DFT results

Task: estimate the PBE0@PBE result for Cd3 Mg1 O6 Zn2 in P31m, #157 (uniaxial [11$\bar{2}$0] strain of +1%, laterally clamped).
Answer: computed minimum vertical band gap 2.463 eV

Task: estimate the PBE result for H4 Li3 Na1 in Pmmm, #47 (biaxially strained by +1.5% in the (100) plane).
Answer: longest Li–neighbour distance in the first coordination sphere 2.214 Å and strain perpendicular to the (100) plane -0.256 %

Task: estimate the PET-MAD-S 1.6 (machine-learned potential) result for Al1 As1 Ga2 Sb2 in Imm2, #44.
Answer: bulk modulus B 55 GPa

Q: What does RPBE give for Ge4 S2 Se1 Te1 in Pm, #6 (ordered Pm structure with 22% unlike-atom pairs)?
A: The computed VBM–CBM gap is 0.59 eV.

Q: What does LDA give for orthorhombic MgGeN2 in Pna21 (+3% biaxial strain in the (100) plane)?
A: The ΔE vs. the undeformed cell is 18.88 meV atom⁻¹ and the direction-averaged in-plane stress σ$_{ip}$ (positive for tension) is 8.659 GPa.

Task: estimate the PBE result for Mg4SnGeSi2N8 in P1 (+0.75% uniaxial strain along [100]).
Answer: atomic volume 12.0 Å³ per atom

Q: What does PET-OMAD-S (machine-learned potential) give for beta-V2N in P-31m (-1% uniaxial strain along [11-20])?
A: The atomic volume is 10.1 Å³ per atom.

Task: estimate the PBEsol result for Fe2 Ni2 Pd3 Pt1 in Pmm2, #25 (biaxially strained by -0.8% in the (001) plane).
Answer: total magnetic moment per atom 1.13 μB/atom

Task: estimate the PW91 result for a 2D sheet of Mo1 O6 W1 (remark: doubtful).
Answer: electron affinity (EA) 6.95 eV

Task: estimate the PBE+D3(BJ) result for Al1 As1 Ga1 N1 in P$\bar{6}$m2, #187.
Answer: atomic volume 19.9 Å³ per atom

Task: estimate the PBEsol result for Ba3 Hf1 O9 Zr2 in Cmmm, #65 (biaxially strained by +1.5% in the (001) plane) (remark: doubtful).
Answer: hole effective mass (harmonic mean over directions) 1.201 m_0

Task: estimate the LDA result for C1 O1 Si1 Sr1 in P3m1, #156.
Answer: volumetric mass density 3.602 g/cm3, ⟨d$_{NN}$⟩ 1.992 Å, a-axis length 3.540 Å, c 6.106 Å and mean distance between the strontium site and the 4 closest atoms 2.438 Å

Q: What does LDA give for S7 Se1 Zn8 in P3m1, #156 (uniaxially strained by +2% along [0001])?
A: The a-axis length is 3.746 Å, the c is 25.14 Å, the volumetric mass density is 4.493 g/cm3, the ⟨d$_{NN}$⟩ is 2.308 Å, the minimum distance from Se to its nearest neighbors is 2.370 Å and the longest Se–neighbour distance in the first coordination sphere is 2.428 Å.

Task: estimate the PBE result for Gd1 Y1 in R$\bar{3}$m, #166 (lattice fixed to that of LaY).
Answer: ⟨d$_{NN}$⟩ 3.631 Å and mean distance between the gadolinium site and the 12 closest atoms 3.655 Å

Task: estimate the PBEsol+D3(BJ) result for 3C-SiC in F-43m (+3% biaxial strain in the (110) plane).
Answer: atomic volume 10.7 Å³ per atom
In experiments on unstrained SiC (F-43m), the volume is 10.35 Å³/atom (diffraction).

Task: estimate the PBEsol result for ZnO in P42/mnm (-2.25% uniaxial strain along [100]).
Answer: c 3.268 Å, volumetric mass density 5.481 g/cm3, ⟨d$_{NN}$⟩ 1.940 Å, minimum distance from Zn to its nearest neighbors 1.940 Å, longest Zn–neighbour distance in the first coordination sphere 2.014 Å and average strain perpendicular to the loading direction 0.814 %
Experimentally, unstrained ZnO (wurtzite, P63mc) has a density of 5.67 g/cm³ (300 K).

Task: estimate the LAK result for Cd3Al5 in P2/m.
Answer: density of states N(E) averaged over approximately E$_F$ ± 0.2 eV 0.331 states/eV per atom

Q: What does TPSS give for MgGeSi2O6 in R3?
A: The average electron effective mass is 1.17 m_0.

Q: What does PBE give for Al1 Mo1 Ru2 in Fm$\bar{3}$m, #225 (remark: without LO-TO splitting)?
A: The highest Γ-point phonon frequency is 307 1/cm.

Q: What does SevenNet-l3i5 (machine-learned potential) give for Cd3 S8 Zn5 in P3m1, #156?
A: The atomic volume is 22.4 Å³ per atom.

Task: estimate the SCAN result for Sn2Ge2SSe7 in Cm (remark: doubtful: it includes the strain energy of another functional's geometry).
Answer: formation enthalpy -0.22 eV/atom

Q: What does vdW-DF-cx give for CuPt-ordered InGaAs$_2$ in R3m, #160?
A: The computed VBM–CBM gap is 0.00 eV.
In experiments on Ga0.5In0.5As (alloy), the band gap is 0.8 eV (polycrystal, 100 K, direct, n = 5e16 to 2.5e18 cm-3, photoconductivity).

Task: estimate the PBEsol result for C1 N3 Ti3 W1 in P3m1, #156 (uniaxially strained by +0.5% along [11$\bar{2}$0]).
Answer: density of states N(E) averaged over approximately E$_F$ ± 0.2 eV 0.665 states/eV per atom

Task: estimate the r2SCAN+SOC result for O5 Sn1 W1 in I4mm, #107 (at 20 GPa).
Answer: atomic volume 15.0 Å³ per atom

Task: estimate the PET-MAD-S 1.6 (machine-learned potential) result for Y3GaP4 in Pm-3m.
Answer: formation enthalpy -1.30 eV/atom

Task: estimate the PBEsol result for Ga5As3Sb2 in Cm (-2.4% biaxial strain in the (001) plane).
Answer: atomic volume 24.2 Å³ per atom

Q: What does PBEsol+D3(BJ) give for Cl6 Cs2 La1 Na1 in P4/mmm, #123 (ordered P4/mmm structure with 33% unlike-atom pairs) (remark: doubtful: it includes the strain energy of another functional's geometry)?
A: The ΔE relative to the Fm$\bar{3}$m configuration is 60.68 meV atom⁻¹.

Task: estimate the PBE result for S2 Se1 Te1 Zn4 in P3m1, #156 (ordered P3m1 structure with 10% unlike-atom pairs).
Answer: ΔE relative to the P3m1 ordered structure (20% unlike pairs) 0.188 meV atom⁻¹

Task: estimate the PBE result for C1 Si3 Ta2 V3 in P6$_3$/mcm, #193.
Answer: total magnetic moment per atom 0.00 μB/atom

Q: What does PBEsol give for β-pyrochlore RbOs$_2$O$_6$?
A: The density of states N(E) averaged over approximately E$_F$ ± 0.4 eV is 0.612 states/eV per atom.

Q: What does PBEsol give for marcasite-type FeP2 in Pnnm (+1.5% biaxial strain in the (001) plane)?
A: The frequency of the lowest Γ-point optical mode (negative values denote imaginary frequencies) is 204.6 1/cm.

Q: What does optB88-vdW give for Ca1 O6 Ru2 Sr1 in I$\bar{4}$2m, #121?
A: The density of states N(E) averaged over approximately E$_F$ ± 0.2 eV is 0.538 states/eV per atom, the spin polarization near the Fermi level is -31.84 % and the largest local spin magnetic moment μ$_{spin}$ is 1.198 Bohr magnetons.